Mg9In14GeS32(0001) surface (R3m, #160) / r2SCAN (remark: may be polar) / surface formation energy: 0.61 J/m2
Gd3SbO7 (Cmcm, #63) / r2SCAN / bulk elastic modulus: 165 GPa
Ni3CuAl4 (Im-3m) / r2SCAN / mass density: 6.02 g/cm^3 / decomposition energy (negative if stable): 13 meV/atom / cohesive energy (E_coh): 4.60 eV per atom / total density of states (TDOS) at EF: 0.31 per eV per atom
BaHfSi3O9 (P-6c2) / r2SCAN / atomic volume: 14.2 Å^3/atom; vs expt.: volume = 14.20 Å³/atom (diffraction)
SrC2 (strontium carbide) (C2/m, #12) / HSE06 / electron Fermi-surface complexity factor calculated with the HSE06 hybrid functional: 2.5 / minimum eigenvalue of the electron effective mass tensor at the HSE06 level: 0.41 mₑ / HSE06 conduction-band effective mass in the heavy-mass direction: 0.64 mₑ / min[E_CB2(k) − E_CB1(k)] for k near the CBM (HSE06): 2.36 eV / assured n-type complexity factor calculated with the HSE06 hybrid functional: 2.5 / assured electron density-of-states effective mass (HSE06): 0.97 mₑ
Mo5PtGe2 (I4/mcm, #140) / r2SCAN / formation energy from the elements: -0.11 eV per atom
Ag2MgSiS4 (I-4, #82) / HSE06 with spin-orbit coupling where it matters, averaged at 300 K, over all directions / ⟨mh*⟩ (HSE06): 1.37 mₑ
Ni2Rh2As5 (P-6m2, #187) / r2SCAN / modulus of rigidity: 45 GPa / elastic modulus (E): 123 GPa
Na2Mg2Zr8Cd3N4 (P-3m1, #164) / r2SCAN / net magnetic moment μ: 0.00 μB/atom
CoIrP (F-43m) / r2SCAN / modulus of rigidity: 103 GPa / elastic modulus (E): 274 GPa
rutile MgF2 (P42/mnm) / r2SCAN / modulus of rigidity: 55 GPa / elastic modulus (E): 141 GPa; vs expt.: shear modulus = 54.66 GPa (tetragonal), Young's modulus = 114 GPa (polycrystal)
Pr7O8Te2 (I4mm, #107) / r²SCAN+rVV10 / bulk elastic modulus: 49 GPa
Sr2ZnIrO6 (I4/m) / r²SCAN+rVV10 / largest atom-resolved magnetic moment: 1.13 μB / magnetic polarization J: 0.00 T / E(lowest non-FM order) − E(FM): -53 meV per magnetic atom
NdAgCl4 (P4/nbm, #125) / r²SCAN+rVV10 (remark: 4f moments left out) / net magnetic moment μ: 0.00 μB/atom
La3Al5O12 (Ia-3d) / an estimate of Ce³⁺'s light (r²SCAN+U ΔSCF and a learned potential's force constants) / predicted Stokes shift ΔS of the Ce³⁺ activator: 0.35 eV / estimated bandwidth of each component of the Ce³⁺ emission doublet at 300 K: 263 meV
NaFe2(AsO4)(SO4)2 (P-1, #2) / r²SCAN+rVV10 / net magnetic moment μ: 0.00 μB/atom